{"formula": "Ba3Lu4O9", "sg": "R32", "xc": "DSH", "calculated electronic band gap [eV]": 6.03, "measured": "Ba3Lu4O9 (R3): band gap = 5.64 eV (powder, diffuse reflectance)"}
{"formula": "SiSn7", "sg": "I-42m", "xc": "GGA-PBEsol", "calculated electronic band gap [eV]": 0.00}
{"formula": "C4MoNbSi2", "sg": "P3m1", "case": "at 4 GPa", "xc": "r²SCAN", "remark": "without LO-TO splitting", "ω_max(Γ) [cm-1]": 773}
{"formula": "Hf3ZrSe5Te3", "sg": "P3m1", "case": "on the lattice of Hf3TiSe5Te3", "xc": "r²SCAN+rVV10", "average nearest-neighbor distance [Å]": 2.733, "mean bond length between the Zr site and its 6 nearest neighbours [Å]": 2.778}
{"formula": "AgCu2PSe4", "sg": "I-42m", "xc": "GGA-PBEsol", "C44 [GPa]": 25.14, "Poisson's ratio (Voigt–Reuss–Hill average)": 0.365, "speed of sound (longitudinal, polycrystalline) [km s⁻¹]": 4.151, "polycrystalline transverse sound velocity [km s⁻¹]": 1.912, "Debye temperature (elastic) [K]": 231.7}
{"formula": "Cu3Ge", "sg": "Pm-3m", "xc": "PET-OMAD-S (machine-learned potential)", "B0 [GPa]": 123}
{"formula": "CsNbO3", "sg": "R3m", "xc": "vdW-DF2", "remark": "without LO-TO splitting", "ω_max(Γ) [cm-1]": 654}
{"formula": "F6GaNb", "sg": "P312", "case": "(0001) plane strained biaxially by +1.6%", "xc": "r²SCAN", "remark": "doubtful: it relaxed to a cell whose proportions differ from the given one's by over 8%", "volume per atom [Å^3/atom]": 18.0}
{"formula": "Ca2NiRh3", "sg": "R-3m", "xc": "HSE", "lowest q = 0 optical phonon frequency ν_opt (minus sign if imaginary) [cm-1]": 100.8}
{"formula": "AuCuHfPt", "sg": "I-4m2", "xc": "GGA-PBEsol", "Debye temperature (elastic) [K]": 223.3}
{"formula": "Ga4Hf3Mo2Ti3", "sg": "C2/m", "xc": "optB88-vdW", "remark": "doubtful: it includes the strain energy of another functional's geometry", "excess enthalpy over a mechanical mixture of Cmmm Ti3MoGa2 and Cmmm Hf3MoGa2 [meV atom⁻¹]": 28.36}
{"formula": "K2CrH5", "sg": "P4/mmm", "xc": "r²SCAN+SOC", "remark": "not the ground state", "net magnetization [μ_B/atom]": 0.38}
{"formula": "wolframite-type MoO4Zn", "case": "-1.5% uniaxial deformation along [001]", "xc": "r²SCAN+D3(BJ)-ATM", "calculated minimum vertical band gap [eV]": 2.574, "measured": "unstrained MoO4Zn (wolframite, P2/c): band gap = 3.22 eV"}
{"formula": "Ga4InP5", "sg": "R3m", "xc": "HISS", "calculated minimum vertical band gap [eV]": 2.357}
{"formula": "BaRh2GaAs", "sg": "I4mm", "xc": "PBEsol+DMFT", "largest lasting magnetic moment of any d shell in the paramagnetic regime [Bohr magnetons]": 0.032, "maximum instantaneous local moment of a d shell [Bohr magnetons]": 1.173, "QP mass enhancement": 1.068}
{"formula": "Ba2CaTaO6", "sg": "C2/m", "xc": "OFR2", "volume per atom [Å^3/atom]": 15.1}
{"formula": "Mo2SSe2Te3W", "sg": "Cm", "case": "(001) in-plane biaxial strain of +3%, no out-of-plane cell relaxation", "xc": "rVV10", "lowest q = 0 optical phonon frequency ν_opt (minus sign if imaginary) [cm-1]": 70.45}
{"formula": "In2SSb2SeTe4", "sg": "P2/m", "xc": "rVV10", "B0 [GPa]": 36}
{"formula": "Nb4V", "sg": "R-3m", "xc": "r²SCAN", "c-axis resistivity–mean free path product [10⁻¹⁶ Ω m²]": 4.772}
{"formula": "BaGaPtSr", "sg": "R3m", "xc": "r²SCAN", "average DOS within approximately ±0.2 eV of the Fermi level [states/eV per atom]": 0.973, "⟨vF⟩ [10⁵ m/s]": 3.054, "direction-averaged Drude plasma frequency [eV]": 3.309, "free-carrier plasma energy in the ab plane [eV]": 3.676, "ħω_p,c [eV]": 2.414, "direction-averaged resistivity scaling figure of merit (ρ0λ) [10⁻¹⁶ Ω m²]": 17.82}
{"formula": "CuPdSnZn", "sg": "I-4m2", "xc": "GGA-PBEsol", "average DOS within approximately ±0.2 eV of the Fermi level [states/eV per atom]": 0.292, "⟨vF⟩ [10⁵ m/s]": 7.878, "GH [GPa]": 35.11, "modulus of elasticity (Hill average) [GPa]": 96.56, "C11 [GPa]": 162.4, "C12 [GPa]": 124.4}
{"formula": "Al2AsInP2", "sg": "P3m1", "xc": "GGA-PBEsol", "volume per atom [Å^3/atom]": 22.8}
{"formula": "GeIn2O7Si", "sg": "P2_1", "xc": "HSE", "density ρ [g/cm3]": 5.396, "average nearest-neighbor distance [Å]": 1.751, "a-axis lattice constant [Å]": 4.834, "length of lattice vector b [Å]": 10.41, "length of lattice vector c [Å]": 5.451, "lattice angle β of the conventional cell [degrees]": 96.91}
{"formula": "Co3MoSi4", "sg": "R3", "xc": "r²SCAN", "average DOS within approximately ±0.2 eV of the Fermi level [states/eV per atom]": 0.692}